AlB2-type HfB$_{2}$ (P6/mmm), +0.8% [0001] uniaxial strain by optB88-vdW -> volume 10.0 Å³ per atom; vs measured: unstrained HfB2 (P6/mmm): volume = 9.90 Å³/atom (diffraction)
CsFeS2 (Immm), +1.5% uniaxial strain along [010] by DFT-r2SCAN -> magnetic moment 0.00 μB/atom
MoSn$_{2}$ (P6$_{4}$22) by DFT-r2SCAN (remark: doubtful) -> m$_{e}$* 0.93 m₀
K3PCl6 (Fm-3m) by PET-OMat-S+D3(BJ) (machine-learned potential) -> volume 29.6 Å³ per atom
Ti2SiO2 (I-4m2) by DFT (LDA) -> heat of formation -1.72 eV atom⁻¹
ordered In$_{0.5}$Ga$_{0.5}$Se$_{0.5}$Te$_{0.5}$ (P4mm) by optB88-vdW (remark: doubtful: the k-mesh, or the interpolation on it, may be too coarse) -> DOS within ~0.2 eV of E$_{F}$ 0.439 states/eV per atom
CoTiAl (F-43m) by LAK -> DOS within ~0.2 eV of E$_{F}$ 0.958 states/eV per atom, mean magnitude of the group velocity on the Fermi surface 3.521 10⁵ m/s
HfZrSe4, sheet, +3% uniaxial strain along a shortest lattice vector, other dimensions held by DFT (LDA) -> m$_{e}$* 0.30 m₀